Calculated properties

According to PET-OMat-S (machine-learned potential), RbCN in R3m has a lowest optical phonon at the zone centre (negative if imaginary) of 88.18 cm⁻¹.

According to vdW-DF3-opt2, In4NAs3 in Pmm2 ((001) biaxial strain, ε = +0.75%) has a density of states within about 0.2 eV of the Fermi level of 0.045 states/eV per atom.

According to DFT-r2SCAN, LaCu2BiO2Se2 in Cmm2 has an energy of formation of -1.51 eV per atom.

At the SevenNet-0 (machine-learned potential) level, GaAl3As2P2 in Pm shows an energy of formation of -0.52 eV per atom.

According to BEEF-vdW, CdInSbS in R3m (remark: without LO-TO splitting) has a top optical phonon of 247 cm⁻¹.

According to DFT-PBEsol, titanium aluminum nitride (Ti7AlN2) in Fm-3m has a bulk modulus of 174 GPa.

According to HSE06+D3, C16H8Br2As2O2 in P21/c (remark: doubtful: the cells may differ in a second way, such as a distortion that only some of them made, so their differences needn't come from the stated change) has a volume of 12.4 Å³ per atom.

According to DFT-r2SCAN, SrMnZnSb in P4/nmm (remark: not the ground state) has a density of states within about 0.2 eV of the Fermi level of 0.736 states/eV per atom, a spin polarisation near the Fermi level of -9.02 % and a largest spin moment on one atom of 3.280 μB.

According to PET-OMat-S (machine-learned potential), nickel phosphide (Ni3P2) in P-4m2 (remark: without LO-TO splitting) has a top optical phonon of 412 cm⁻¹.

According to r2SCAN+rVV10, HfTa2S2Se4 in P3m1 (remark: doubtful: it includes the strain energy of another functional's geometry) has an energy of formation of -1.15 eV per atom.

According to r2SCAN+D3(BJ)+SOC, the Hf-Ir-Ga compound HfIrGa5 in P4/mmm has a density of states within about 0.2 eV of the Fermi level of 0.341 states/eV per atom.

According to DFT-HSE06, In5PSb4 in I-4 (P = 3 GPa) has a calculated smallest direct gap of 0.801 eV.

According to r2SCAN+rVV10+SOC, AgC5N6H3 in P2_1/c (under uniaxial strain of -1.2% in the [001] direction) has a volume of 10.2 Å³ per atom. Measurements on unstrained AgC5N6H3 (P21/c) find a volume of 10.72 Å³/atom (273 K, diffraction).

According to HSE06+D3(BJ), C4H5N3O5 in P-1 (P = 2 GPa) has a calculated band gap of 3.49 eV.

According to DFT-r2SCAN, ZrTi3O8 in Pm (-1.2% uniaxial strain along [010]) (remark: doubtful) has a mean electron mass of 4.64 electron masses.

At the DFT-r2SCAN level, a nanosheet of tin hafnium sulfide (Sn2HfS6) (keeping the Sn2PtS6 lattice) shows a calculated band gap of 1.47 eV.